Calculated properties

formula & space group & system & method & remark & result & measured \\
\hline
HfZrTi$_{2}$N$_{4}$ & R3m, #160 & - & LAK & - & density of states within about 0.2 eV of the Fermi level 0.334 states/eV per atom & - \\
LiH$_{3}$NBr & P2$_{1}$, #4 & on the lattice of LiH3NI & rev-vdW-DF2 & - & calculated smallest direct gap 3.957 eV & - \\
Ca$_{2}$TaO$_{3}$ & Immm, #71 & at 8 GPa & DFT-r2SCAN & - & longest distance from Ca to its first shell of neighbours 2.330 Å; change in volume -4.315 % & - \\
Ag$_{3}$Cu$_{3}$Al & R3m, #160 & - & EAM (force field) & - & elastic constant C44 31.41 GPa; Poisson's ratio (Hill average) 0.361; longitudinal speed of sound in a polycrystal 4.335 km/s; transverse speed of sound in a polycrystal 2.020 km/s; elastic Debye temperature 273.9 K & - \\
In2Y2B3N7 & Imm2 & - & DFT-r2SCAN & - & density 5.652 g/cm³; mean distance to the nearest neighbour 1.902 Å; lattice constant a 3.054 Å; lattice constant b 3.075 Å; lattice constant c 33.66 Å; mean distance from the Y site to its 4 nearest neighbours 2.176 Å & - \\
Rb$_{2}$MgH$_{4}$ & I4/mmm, #139 & - & DFT-r2SCAN & - & volume 17.3 Å³/atom & - \\
Lu2ZnNi2 & Immm & - & HSE12s+SOC & - & calculated band gap 0.00 eV & - \\
CF$_{5}$NS$_{2}$ & P-1, #2 & at 6 GPa & PBEsol+D3 & - & volume 11.1 Å³/atom & CF5NS2 (P-1) at ambient pressure: volume = 15.72 Å³/atom (diffraction) \\
MnIr$_{3}$ & Pm-3m, #221 & - & DFT-PBEsol & - & volume 13.5 Å³/atom & - \\
Si2N2O & Cmc21 & +2.4% shear strain between [100] and [001] & M08-HX & - & calculated smallest direct gap 8.263 eV & - \\
SrZn$_{3}$Ga & I4mm, #107 & - & DFT (LDA) & - & calculated band gap 0.00 eV & - \\
Ta$_{2}$MoRe & Fm-3m, #225 & - & DFT-PBEsol & - & bulk modulus 279 GPa & - \\
Li$_{2}$TlCl$_{5}$ & I4mm, #107 & - & DFT-r2SCAN & doubtful: two programs disagree under PBEsol & volume 36.9 Å³/atom & - \\
C$_{22}$H$_{14}$N$_{2}$ & P2$_{1}$/c, #14 & at 1 GPa & TASK & doubtful & hole mass (harmonic mean over directions) 2.663 m_e & - \\
ZrTa3CrN5 & R3m & - & MACE-MPA-0 (machine-learned potential) & - & volume 10.7 Å³/atom & - \\
AgTaO3 & C2/m & at 3 GPa & DFT-PBEsol & - & calculated smallest direct gap 1.889 eV & - \\
Ti$_{4}$CrC$_{2}$N$_{3}$ & I4mm, #107 & - & HSEsol & not the ground state & magnetic moment 0.26 μB/atom & - \\
ZrPt$_{4}$S$_{7}$Se$_{3}$ & P3m1, #156 & - & rev-vdW-DF2 & - & formation energy -0.66 eV/atom & - \\
tetragonal ZnV$_{2}$O$_{4}$ & - & at 6 GPa & PBEsol+DMFT & - & largest lasting moment of a d shell in the paramagnet 1.816 μB; largest instantaneous moment of a d shell 2.110 μB; mass enhancement of the quasiparticles 7.737 & - \\
FrCu3S2 & P-3m1 & - & DFT-PBEsol & - & electron effective mass 0.44 m_e & - \\
CdMnS2 & Cm & +0.5% biaxial strain in the (100) plane & DFT (LDA) & doubtful & hole mass (harmonic mean over directions) 0.913 m_e & - \\
Ce$_{2}$Se$_{2}$BrCl & P-4m2, #115 & -1% uniaxial strain along [001] & PBEsol+SOC & - & calculated band gap 0.00 eV & - \\
C6H3I2NTe3 & P-1 & - & HSE06+D3(BJ) & doubtful & calculated smallest direct gap 0.339 eV & - \\
SiCl$_{4}$ & I-43m, #217 & on the lattice of SiBr4 & M06-2X & - & onset of strong absorption (10 per μm) 11.35 eV; reflectance at 589 nm 2.841 %; refractive index at 589 nm 1.405; extinction coefficient at 589 nm 0.000; refractive index at 193 nm 1.474; extinction coefficient at 193 nm 0.000 & - \\